Tl2ZrS3 (P21/m): theory against experiment

### Volume
| source | value | notes |
|---|---|---|
| DFT-PBE | 26.88 Å³/atom | calculated |
| rev-vdW-DF2 | 25.46 Å³/atom | calculated |
| r2SCAN+rVV10 | 25.28 Å³/atom | calculated |
| DFT-r2SCAN | 26.11 Å³/atom | calculated |
| measured | 25.30 Å³/atom | 293 K, diffraction |